First-principles data

DFT-r2SCAN gives YLuFe2In4 (Amm2) a near-Fermi-level density of states (DOS, window half-width ≈ 0.2 eV) of 0.510 states/eV per atom, a spin polarization P close to the Fermi level of -38.77 % and a largest atomic spin magnetic moment of 2.729 μ_B. DFT-HSE06 gives ordered Ga₀.₅Al₀.₅Se (I4/mcm) (ε_biax = +0.5% in the (001) plane) an a-axis lattice constant of 7.854 Å, a lattice constant c of 6.198 Å, a calculated density of 4.424 g/cc, a ⟨d_NN⟩ of 2.577 Å, a min. Al–1NN distance of 2.402 Å and a longest center-to-vertex distance in the Al coordination polyhedron of 2.402 Å. SCAN0 predicts that ordered Al₀.₅Ga₀.₅N (P3m1) (under uniaxial strain of +1.2% in the [11-20] direction) has a calculated band gap of 4.7 eV. vdW-DF3-opt2 gives Sn3CdO4 (Amm2) a calculated band gap of 0.0 eV. DFT-PBEsol gives Sc₂Te₃ (scandium sesquitelluride) (Fddd) (pressure: 2 GPa) a volume per atom of 27 Å³/atom. Measurements on Sc2Te3 (Fddd) at ambient pressure find a volume of 29.41 Å³/atom (298 K, diffraction). PET-OMat-S (machine-learned potential) gives MnCo2Al2Ga2 (P-4m2) a volume per atom of 13 Å³/atom. DFT-r2SCAN gives Ba2TaPbO6 (P4/mmm) an enthalpy of formation of -2.6 eV per atom. DFT-PBEsol predicts that B6Bi (R-3m) has a Debye temperature derived from elastic moduli of 667.8 K. DFT-HSE06 predicts that MgCdHg₂Se₄ (P3m1) (ε_biax = -1% in the (0001) plane) has a calculated lowest direct bandgap of 0.577 eV. HSE06+D3 gives SiH₄ (monosilane) (I-43m) a calculated band gap of 8.3 eV. DFT-r2SCAN gives Ta₈Nb₃ (C2/m) (ε_biax = -3% in the (001) plane) a near-Fermi-level density of states (DOS, window half-width ≈ 0.4 eV) of 1.266 states/eV per atom, a strain-induced change in total energy of 28.36 meV/atom and a mean biaxial stress (tension positive) of -8.399 GPa. DFT-r2SCAN predicts that GaAg₃ (P6₃/mmc) has a volume per atom of 17 Å³/atom. DFT-PBEsol gives Mo₂Co₄PtGeSi₄ (I4mm) a calculated density of 9.260 g/cc, a ⟨d_NN⟩ of 2.420 Å, an a-axis lattice constant of 3.948 Å, a lattice constant c of 18.58 Å and a mean distance d_avg of the 13 nearest atoms from the Mo site of 2.739 Å. DFT-r2SCAN predicts that Au₂Ag₃ (Immm) (applied [010]–[100] shear of +5.4%) has a calculated band gap of 0.0 eV. HISS+SOC predicts that Cu₉In₂Ge (P4/mmm) (ε_biax = +1% in the (110) plane) has a volume per atom of 14 Å³/atom. DFT (LDA) gives CsRbRuCl4Br2 (I-4m2) a calculated band gap of 0.0 eV. r2SCAN+D3(BJ) predicts that C8H24Cl2AgN4O8 (P-1) has a calculated density of 1.919 g/cc, a ⟨d_NN⟩ of 1.196 Å, an a-axis lattice constant of 7.677 Å, a b lattice parameter of 7.949 Å, a lattice constant c of 8.308 Å and a mean distance d_avg of the 4 nearest atoms from the Ag site of 2.222 Å. DFT (LDA) predicts that SrPdBr₆ (R-3) has a lowest Γ-point phonon frequency excluding acoustic modes (imaginary reported as negative) of 40.21 cm-1. SOGGA11 gives Cu₆Hf₂ZrAs₆ (P-31m) (remark: doubtful: it includes the strain energy of another functional's geometry) an enthalpy of formation of -0.6 eV per atom. PBEsol+DMFT gives LaScPtCoZn₄ (Amm2) a largest paramagnetic-state d-shell local moment at long times of 0.254 μ_B, a largest equal-time local magnetic moment of any d shell of 1.341 μ_B and a quasiparticle mass renormalization of 1.202. MACE-MPA-0 (machine-learned potential) gives 2H-Si₀.₅Ge₀.₅ a polycrystalline shear modulus in the Voigt-Reuss-Hill approximation of 46.44 GPa, an E_VRH of 116.0 GPa, an elastic stiffness c11 of 139.3 GPa, an elastic stiffness c12 of 52.51 GPa, an elastic stiffness c13 of 35.45 GPa and an elastic stiffness c33 of 170.1 GPa. DFT (LDA) predicts that TaGe (P6₃/mmc) has a near-Fermi-level density of states (DOS, window half-width ≈ 0.2 eV) of 0.831 states/eV per atom. TM gives Ru2Pt4CoCu (C222) (remark: doubtful: it includes the strain energy of another functional's geometry) an enthalpy of formation of 0.0 eV per atom. DFT (LDA) predicts that BaHSI (P6₃mc) has an effective mass of electrons of 0.70 m0.